Simulation summary

With MS1, we obtain for WAl in P4/nmm a c-axis resistivity–mean free path product of 26.06 10⁻¹⁶ Ω m².

Calculations on tetragonal Ni₂AgAl₃ in P4/mmm with r²SCAN+rVV10 yield a c-axis resistivity–mean free path product of 9.673 10⁻¹⁶ Ω m².

With r²SCAN, we obtain for rhombohedral Cu₃Te₂ in R32 a c-axis resistivity–mean free path product of 26.56 10⁻¹⁶ Ω m².

With r²SCAN, we obtain for Zr4AgGa in I422 a c-axis resistivity–mean free path product of 15.24 10⁻¹⁶ Ω m².

With GGA-PBEsol, we obtain for tetragonal Ta₃Pd₂Zn in P4mm (at the lattice parameters of Zr₃Pd₂Zn) a c-axis resistivity–mean free path product of 47.35 10⁻¹⁶ Ω m².

With r²SCAN, we obtain for hexagonal La₂Ni₃Si in P6̄m2 a c-axis resistivity–mean free path product of 36.02 10⁻¹⁶ Ω m².

With r²SCAN, we obtain for tetragonal MoRhPt in I4mm a c-axis resistivity–mean free path product of 16.68 10⁻¹⁶ Ω m².

Calculations on hexagonal BaPt₃Cu₂ in P6/mmm with r²SCAN yield a c-axis resistivity–mean free path product of 26.48 10⁻¹⁶ Ω m².

Calculations on tetragonal Y₂PtAu in P4/mmm with GGA-PBEsol yield a c-axis resistivity–mean free path product of 9.606 10⁻¹⁶ Ω m², a Poisson's ratio νH in the Hill approximation of 0.345, an isotropic aggregate VP of 3.778 km/s, a S-wave velocity of the polycrystalline material of 1.839 km/s and an elastic-constant Debye temperature TD of 221.4 K.

Calculations on tetragonal LaNi₃Si in P4mm with r²SCAN yield a c-axis resistivity–mean free path product of 14.36 10⁻¹⁶ Ω m².

Calculations on rhombohedral ordered Zn₀.₅Mg₀.₅ in R3̄m with GGA-PBEsol yield a c-axis resistivity–mean free path product of 8.984 10⁻¹⁶ Ω m².

With r²SCAN, we obtain for tetragonal PtPdSi in P4/nmm a c-axis resistivity–mean free path product of 43.66 10⁻¹⁶ Ω m².

Calculations on hexagonal ScPdSi in P6₃/mmc with GGA-PBEsol yield a c-axis resistivity–mean free path product of 6.315 10⁻¹⁶ Ω m², a Poisson's ratio νH in the Hill approximation of 0.296, an isotropic aggregate VP of 5.923 km/s, a S-wave velocity of the polycrystalline material of 3.186 km/s and an elastic-constant Debye temperature TD of 419.9 K. When ScPdSi (orthorhombic TiNiSi type, Pnma) is measured, the Debye temperature is 354 K (calorimetric, heat capacity).

Calculations on tetragonal ordered Pd₂Ge₀.₅Si₀.₅ in P4/mmm with r²SCAN yield a c-axis resistivity–mean free path product of 6.873 10⁻¹⁶ Ω m².

Calculations on tetragonal ZrGa₂In in P4/mmm with r²SCAN yield a c-axis resistivity–mean free path product of 11.19 10⁻¹⁶ Ω m².

With r²SCAN, we obtain for CaRu2As2 in I4/mmm a c-axis resistivity–mean free path product of 15.28 10⁻¹⁶ Ω m².

Calculations on rhombohedral TaTi₂N₃ in R32 with r²SCAN yield a c-axis resistivity–mean free path product of 14.22 10⁻¹⁶ Ω m².

With r²SCAN, we obtain for ZrAlSe in P4/nmm a c-axis resistivity–mean free path product of 64.46 10⁻¹⁶ Ω m².

With GGA-PBEsol, we obtain for tetragonal CaPt₂BP in I4mm a c-axis resistivity–mean free path product of 12.33 10⁻¹⁶ Ω m².

With r²SCAN, we obtain for tetragonal LaCo₂B₂ in I4/mmm a c-axis resistivity–mean free path product of 12.11 10⁻¹⁶ Ω m².

With GGA-PBEsol, we obtain for LaRu2Al2 in I4/mmm (on the lattice of LaRu2Ga2) a c-axis resistivity–mean free path product of 9.260 10⁻¹⁶ Ω m².

Calculations on Pd3InCu2 in P-3m1 with r²SCAN yield a c-axis resistivity–mean free path product of 12.69 10⁻¹⁶ Ω m².

With r²SCAN, we obtain for tetragonal Ta₄WTi in P4/mmm a c-axis resistivity–mean free path product of 8.990 10⁻¹⁶ Ω m².

Calculations on tetragonal SrCdZnSi₂ in I4̄m2 with r²SCAN yield a c-axis resistivity–mean free path product of 41.51 10⁻¹⁶ Ω m².

Calculations on Pd3CuIn2 in P4/mmm with r²SCAN yield a c-axis resistivity–mean free path product of 10.91 10⁻¹⁶ Ω m².

Calculations on trigonal SrMgZn₂Al₂ in P3̄m1 with GGA-PBEsol yield a c-axis resistivity–mean free path product of 16.93 10⁻¹⁶ Ω m².

With r²SCAN, we obtain for rhombohedral Ta₂V₃Ge in R3̄m a c-axis resistivity–mean free path product of 13.61 10⁻¹⁶ Ω m².

Calculations on BaZn2GaGe in I-4m2 (on the lattice of BaAu2GaGe) with GGA-PBEsol yield a c-axis resistivity–mean free path product of 20.27 10⁻¹⁶ Ω m².

Calculations on Mo3Cu2Al in P4/mmm with r²SCAN yield a c-axis resistivity–mean free path product of 31.92 10⁻¹⁶ Ω m².

Calculations on tetragonal ordered Ta₂Ge₀.₅Si₀.₅ in I422 with r²SCAN yield a c-axis resistivity–mean free path product of 13.91 10⁻¹⁶ Ω m².

Calculations on SrMg2InZn in I4mm (on the lattice of SrMg2InSn) with GGA-PBEsol yield a c-axis resistivity–mean free path product of 12.01 10⁻¹⁶ Ω m².

With r²SCAN, we obtain for tetragonal SrNiGe₃ in I4mm a c-axis resistivity–mean free path product of 20.32 10⁻¹⁶ Ω m².